DFT results

LiRh$_3$ in Imm2, +0.8% biaxial strain in the (100) plane; PET-MAD-S 1.6 (machine-learned potential); atomic volume: 13.4 Å3/atom
AlBNP in P$\bar{6}$m2, on the lattice of GaBNP; LDA; electron band mass: 0.20 m₀
Ge$_3$As$_4$ in I$\bar{4}$3d, -0.8% biaxial strain in the (001) plane; r²SCAN; atomic volume: 23.1 Å3/atom
magnesium monosulfide (MgS) in P3m1, +2% biaxial strain in the (0001) plane, other dimensions held; GGA-PBE (remark: without LO-TO splitting); highest Γ-point phonon frequency: 393 cm^-1; vs experiment: unstrained MgS (Fm-3m): highest zone-centre phonon = 240 cm⁻¹ (infrared spectroscopy)